Calculated properties

Q: What does GGA-PBEsol give for In₂MgPb (P6₃/mmc) (using the Na₂MgPb cell parameters)?
A: The average nearest-neighbor distance ⟨dNN⟩ is 3.104 Å and the average In-site bond length (11 nearest neighbors) is 3.381 Å.

Q: What does DFT-LDA give for Mn₂SeTe (C222) (+2% [001] uniaxial strain)?
A: The computed band-gap energy is 1.0 eV.
In the lab, Mn2SeTe (alloy, P63mc) shows a band gap of 2.7 eV (film, UV-visible optical transmission).

Task: estimate the PET-OMat-S (machine-learned potential) result for Hf3In2Ga3 (P-6m2).
Answer: formation energy -0.2 eV per atom

Task: estimate the r2SCAN+rVV10 result for Ba₃ZrPb₂O₉ (P4/mmm) (remark: doubtful: it includes the strain energy of another functional's geometry).
Answer: formation energy -2.6 eV per atom

Q: What does r²SCAN give for rhombohedral perovskite potassium niobate (under an applied pressure of 6 GPa)?
A: The V/N is 12 Å3/atom.
When KNbO3 (P4mm) at ambient pressure is measured, the volume is 12.98 Å³/atom (diffraction).

Task: estimate the SevenNet-l3i5 (machine-learned potential) result for HfTi₄N₅ (R3̄m) (remark: without LO-TO splitting).
Answer: top zone-centre optical mode 562 cm^-1

Q: What does r2SCAN+rVV10 give for antiperovskite Mn₃GaC (Pm3̄m) (remark: doubtful)?
A: The V/N is 12 Å3/atom.
In experiments on it, the volume is 11.83 Å³/atom (diffraction).

Q: What does DFT-LDA give for Fe₃CoMnNi (P4mm) (strained +1.2% in shear between [001] and [110])?
A: The average nearest-neighbor distance ⟨dNN⟩ is 2.387 Å, the shortest bond length from Ni to its first coordination sphere is 2.398 Å and the maximum distance from Ni to its first-shell neighbors is 2.467 Å.